Simulation summary

formula, symmetry, case, method, result, observed
Dy3NiSn3, "C2/m, #12", -, "Meep, on r²SCAN", wire grid polariser extinction ratio (ER) at 193 nm 18.0 dB; WGP transmittance T at λ = 193 nm 31 %, -
Mg2Ag5, "C2/c, #15", -, DFT (r2SCAN), cell volume per atom 18 Å³ per atom, -
1T-ZrS2, P-3m1, -, r²SCAN+D4, maximum over directions of the lattice thermal conductivity (LTC) at 300 K using r²SCAN with a dispersion correction 16.8 W/m-K, -
Ag3TaS4, "P-43m, #215", -, r²SCAN's bands fitted to HSE06's (with spin-orbit coupling), "HSE06 band gap of the underlying bands, including spin–orbit coupling 2.70 eV", -
Co6H, "P-31m, #162", "wavelength: 633, thickness: 10", "r²SCAN, from the optical spectrum", ħω_p (Drude) 5.20 eV, -
La3Pd4Zn7, "Immm, #71", -, "r²SCAN, from the optical spectrum", ħω_p (Drude) 3.24 eV, -
MgHfN2, "R-3m, #166", "bands: hse06, direction: fastest, kelvin: 300, field: 300, length: 50", ensemble Monte Carlo (on r²SCAN's valleys corrected by HSE06), peak electron drift velocity 2.12 10⁷ cm/s; field strength at which the electron drift velocity rises to 90% of its maximum 340 kV/cm; electric field at peak electron drift velocity 520 kV/cm; electron drift velocity reduction from E_peak to 2E_peak 22 %; electron drift velocity under an applied field of 300 kV/cm 1.82 10⁷ cm/s; ensemble-averaged electron energy at a field strength of 300 kV/cm 0.126 eV, -
BaTbSb, "I4/mmm, #139", -, DFT (r2SCAN), crystallographic density D_x 6.37 g/cm^3; energy above the convex hull of competing phases 39 meV per atom; Fermi-level density of states 0.76 per eV per atom, -
SrNb4O6, "P4/mmm, #123", -, G0W0 from r²SCAN, band narrowing at E_F from r2SCAN to G0W0 -2 %; r2SCAN+G0W0 occupied QP bandwidth 9.32 eV; Fermi-level renormalisation factor Z from single-shot GW on r²SCAN 0.668, -
Ba3Pb2BiO9, "P-1, #2", -, G0W0 from r²SCAN, band narrowing at E_F from r2SCAN to G0W0 -11 %; r2SCAN+G0W0 occupied QP bandwidth 9.98 eV; Fermi-level renormalisation factor Z from single-shot GW on r²SCAN 0.659, -
CaSi2O5, Pbam, temperature: 300, "Boltzmann equation in PET-MAD, on a structure that the potential relaxed and DFT didn't", "wave-like tunneling fraction of κ_L at 300 K from the Boltzmann transport equation with a machine learning potential 5.57 %; relative weight of the four-phonon channel in the scattering of phonons that carry heat, from MLIP-based Boltzmann transport at 300 K 2.2 %; phonon mean free path at 50% cumulative lattice thermal conductivity at 300 K (BTE, machine-learning potential) 42.1 nm; κ_L along a at 300 K (MLIP, BTE) 12.08 W/m-K; BTE-calculated LTC along the b axis at 300 K using a machine-learning force field (MLFF) 14.83 W/m-K; lattice thermal conductivity κ_L in the c direction at 300 K from the phonon BTE with a machine learning interatomic potential 14.31 W/m-K", -
Sc2Ni12P7, "P-6, #174", -, DFT (r2SCAN), cell volume per atom 12 Å³ per atom, volume = 12.03 Å³/atom (diffraction)
Ga2Ge2O7, "P21/c, #14", -, DFT (r2SCAN), K_0 118 GPa, -
CaSi6N8 (110) surface, "Imm2, #44", -, DFT (r2SCAN), γ_surf 1.8 J m⁻², -
Mg3MoN4, "Pmn21, #31", -, DFT (r2SCAN), magnetization M 0.0 μB per atom, -
α-GaAsO4, P3121, -, Boltzmann equation in r²SCAN, "off-diagonal share of the lattice thermal conductivity at 300 K from r2SCAN Boltzmann transport 8.29 %; lattice thermal conductivity anisotropy ratio κ_max/κ_min at 300 K (BTE, r2SCAN) 1.75; smallest principal value of the lattice thermal conductivity tensor at 300 K calculated with the r²SCAN functional 3.30 W/m-K; mean relative spectral width of the phonon modes at 300 K from Boltzmann transport theory at the r²SCAN level 2.18 %; lattice thermal conductivity (κ_xx + κ_yy + κ_zz)/3 at 300 K (r2SCAN, BTE) 4.13 W/m-K", -
CdIn2Se4 (cadmium indium selenide), "I-42m, #121", -, Boltzmann equation in r²SCAN+rVV10, "off-diagonal share of the lattice thermal conductivity at 300 K from r2SCAN Boltzmann transport 1.63 %; lattice thermal conductivity anisotropy ratio κ_max/κ_min at 300 K (BTE, r2SCAN) 1.47; smallest eigenvalue of the κ_L tensor at 300 K (r2SCAN-BTE) 3.28 W/m-K; mean relative spectral width of the phonon modes at 300 K from Boltzmann transport theory at the r²SCAN level 1.06 %; lattice thermal conductivity (κ_xx + κ_yy + κ_zz)/3 at 300 K (r2SCAN, BTE) 4.31 W/m-K", -
SrIn2O4, P21/c, -, DFT (r2SCAN), "κ-weighted median phonon MFP (r2SCAN, BTE, 300 K) 4.6 nm; four-phonon (4ph) share of scattering among the phonons responsible for heat transport at 300 K from the Peierls–Boltzmann equation in r2SCAN 25.7 %", -
Ca3MgSe4 (021) surface, "Cmmm, #65", -, DFT (r2SCAN), γ_surf 0.4 J m⁻², -
Cu2VO3(AsO4), "Cm, #8", -, "r²SCAN+U with independent particles and r²SCAN+U's gap, at 589 nm", Δn at 589 nm (for hν < direct E_g) 0.195; refractive index n at 589 nm (below the direct band gap) 2.37, -
Mg2CdWO6, R3, -, DFT (r2SCAN), cell volume per atom 11 Å³ per atom, -
GeSi2Se6, "C2/c, #15", -, phonons at Γ and the response to a field (r²SCAN+rVV10), zero-frequency dielectric constant ε(0) given to AMSET 9.3; effective polar optical phonon energy 28 meV, -
ScIn3N4, "Cm, #8", -, Boltzmann equation in r²SCAN, "proportion of the phonon thermal conductivity due to interband tunnelling at 300 K in r2SCAN 0.14 %; lattice thermal conductivity anisotropy ratio κ_max/κ_min at 300 K (BTE, r2SCAN) 1.39; smallest eigenvalue of the κ_L tensor at 300 K (r2SCAN-BTE) 45.68 W/m-K; mode-averaged phonon linewidth normalized by frequency at 300 K with the r2SCAN meta-GGA 0.3 %; lattice thermal conductivity (κ_xx + κ_yy + κ_zz)/3 at 300 K (r2SCAN, BTE) 52.30 W/m-K", -
AgZn2GaSe4, "I-4, #82", -, r²SCANh, cell volume per atom 24 Å³ per atom, -